Measurements on In0.75Ga0.25P (P63mc) find a band gap of 1.6 eV (nanostructure, 10 K, photoluminescence assigned to band-to-band emission). With HISS+SOC, we obtain for GaIn3P4 (P3m1, trigonal) a calculated smallest valence-to-conduction band gap at the same k-point of 1.667 eV.

Calculations on Ti3PtZn2 (P-3m1) with DFT-PBEsol yield a V/N of 15 A^3/atom.

With DFT (LDA), we obtain for RuNb2 (P4/mmm, tetragonal) a density of states N(E) averaged over approximately EF ± 0.4 eV of 0.964 states/eV per atom.

Calculations on Al2CO (P-4m2, tetragonal) with DFT-PBEsol yield a ΔEf of -1.3 eV atom⁻¹.